Computed values

| Crystal | Space group | System | Theory | Remark | Result | measured |
|---|---|---|---|---|---|---|
| Nb3WB4 | Cm | - | PET-OMat-S (machine-learned potential) | - | shear modulus (Hill average) 189.7 GPa; Young's modulus (Hill average) 462.4 GPa; Poisson's ratio (Hill average) 0.219; longitudinal speed of sound in a polycrystal 7.518 km/s; transverse speed of sound in a polycrystal 4.510 km/s; elastic Debye temperature 662.8 K | - |
| Al2 Ga2 In1 N5 | Cm | - | evGW@r2SCAN | - | computed band gap 3.14 eV | - |
| O5 Sb2 Si1 | Cmc21 | - | r²SCAN | doubtful: it relaxed to a cell whose proportions differ from the given one's by over 8%; without LO-TO splitting | top optical phonon 1038 cm-1 | - |
| Al3 As1 P1 Sb1 | P3m1 | - | r²SCAN | - | volume 24.1 Å³/atom | - |
| hexagonal CdTe | - | +1% uniaxial strain along [0001] | HSE | without LO-TO splitting | top optical phonon 138 cm-1 | unstrained CdTe (F-43m): highest zone-centre phonon 141 cm⁻¹ (Raman scattering) |
| Ge1 In2 Ni3 | P6/mmm | -2.4% biaxial strain in the (11-20) plane | HSE | - | volume 15.7 Å³/atom | - |
| MgHgO2 | R-3m | at 16 GPa | DD-r2SCANH | - | computed band gap 3.26 eV | - |
| Li1 Lu1 Ni1 Sn1 | F-43m | - | r²SCAN | - | energy of formation -0.60 eV/atom | - |
| MgLa2SnO6 | R-3 | - | r²SCAN | - | static permittivity 42.9 | MgLa2SnO6 (P21/c): static permittivity 19.7 (powder, Hakki-Coleman microwave resonator) |
| Al8P7As | P3m1 | - | GFN1-xTB (tight binding) | - | volume 21.5 Å³/atom | - |
| CaRhNiGe2 | I-4m2 | on the lattice of CaRhNiSi2 | SOGGA | - | density of states within about 0.2 eV of the Fermi level 0.566 states/eV per atom | - |
| Pt2Mo-type VNi2 | - | -1.6% biaxial strain in the (010) plane | GGA-PBEsol | - | lowest optical phonon at the zone centre (negative if imaginary) 184.8 cm⁻¹ | - |
| Ga1 In5 Sb6 | P31m | - | r²SCAN | - | energy of formation -0.23 eV/atom | - |
| In2 N4 Sc1 Y1 | P4mm | - | r²SCAN | - | energy of formation -0.97 eV/atom | - |
| TiAlSi | P3212 | - | DFT-LDA | - | density of states within about 0.2 eV of the Fermi level 0.806 states/eV per atom | - |
| Y2ScInN4 | Cmmm | -1% uniaxial strain along [010] | SevenNet-l3i5 (machine-learned potential) | without LO-TO splitting | top optical phonon 580 cm-1 | - |
| Fe4 Ta1 Ti1 | F-43m | on the lattice of HfTiFe4 | PBEsol+DMFT | - | largest lasting moment of a d shell in the paramagnet 0.924 μB; largest instantaneous moment of a d shell 2.036 μB; mass enhancement of the quasiparticles 2.151 | - |
| As1 S1 Sb1 Se2 | C2/m | - | r2SCAN+D3(BJ) | - | volume 24.3 Å³/atom | - |
| Ca1 Si2 Zn1 | R-3m | on the lattice of CaZnGa2 | GGA-PBEsol | - | density of states within about 0.2 eV of the Fermi level 0.399 states/eV per atom; mean Fermi velocity 6.771 10⁵ m/s; Drude plasma energy (mean over directions) 6.145 eV; Drude plasma energy (in the basal plane) 7.153 eV; Drude plasma energy (along c) 3.313 eV; resistivity times mean free path, ρλ (mean over directions) 11.67 10⁻¹⁶ Ω m² | - |
| Mg3ZnO4 | R-3m | -1.5% uniaxial strain along [0001], other dimensions held | r²SCAN | - | computed band gap 4.26 eV | - |
| C2 I4 S2 | P21/c | - | DFT-LDA | without LO-TO splitting | top optical phonon 796 cm-1 | - |
| PbHg3ZnS5 | R3m | - | r2SCAN+rVV10 | - | energy of formation -0.41 eV/atom | - |
| LaPdZnSi2 | I-4m2 | - | PET-OMAD-S (machine-learned potential) | - | lowest optical phonon at the zone centre (negative if imaginary) 74.89 cm⁻¹ | - |
| Ag1 In3 La2 S8 | Imm2 | - | HISS | - | mean electron mass 0.19 m_e | - |